Computed values

Task: estimate the PBE result for In₂TlP₃ (space group P3m1) (+1.5% uniaxial strain parallel to [11̄00]).
Answer: calculated energy band gap 0.00 eV

Task: estimate the PBEsol result for a freestanding sheet of MoO₂Br₂.
Answer: calculated energy band gap 1.36 eV

Measurements on In0.5Ga0.5P (alloy, F-43m) find a band gap of 1.9 eV (298 K, direct, random alloy (disordered Ga/In)).
Q: What does RPBE give for CuAu-ordered In₀.₅Ga₀.₅P (space group P4̄m2)?
A: The calculated energy band gap is 0.90 eV.

Task: estimate the SCAN result for PbTiSr₂O₆ (space group Fm3̄m) (lattice fixed to that of Ba₂TiPbO₆).
Answer: calculated energy band gap 1.60 eV

Q: What does GW (G₀W₀@PBE) give for ordered Hf₀.₅Zr₀.₅O₂ (space group P4̄m2) ((100) biaxial strain, ε = +1.5%)?
A: The calculated energy band gap is 5.87 eV.

When Ta2O5 (phase not stated) at ambient pressure is measured, the band gap is 4.2 eV (300 K).
Task: estimate the PBE result for λ-Ta2O5 (space group Pbam) (at 10 GPa).
Answer: calculated energy band gap 2.29 eV

Q: What does PBE give for SnSi2CGe2 (space group Cm) (+2.4% biaxial strain in the (001) plane)?
A: The calculated energy band gap is 0.00 eV.

Task: estimate the HSE06+D3(BJ) result for rhombohedral NbKO₃ (initial symmetry R3m).
Answer: calculated energy band gap 3.53 eV

Task: estimate the PBE+D3(BJ) result for ZrNI (space group R3̄m) (-1.5% biaxial strain in (0001), no Poisson relaxation).
Answer: calculated energy band gap 0.60 eV

Q: What does PBE give for ordered Sc₀.₅Ga₀.₅N (space group P4/mmm) ((100) biaxial strain, ε = +0.5%)?
A: The calculated energy band gap is 0.00 eV.

In the lab, In0.5Ga0.5N (alloy, wurtzite, P63mc) shows a band gap of 1.75 eV (film, 295 K, optical absorption).
Task: estimate the PBE0@PBE result for ordered In₀.₅Ga₀.₅N (space group Pmn2₁) ((001) biaxial strain, ε = -2%).
Answer: calculated energy band gap 2.01 eV

Q: What does PBEsol give for Li₃InS₂ (space group Cmme)?
A: The calculated energy band gap is 0.00 eV.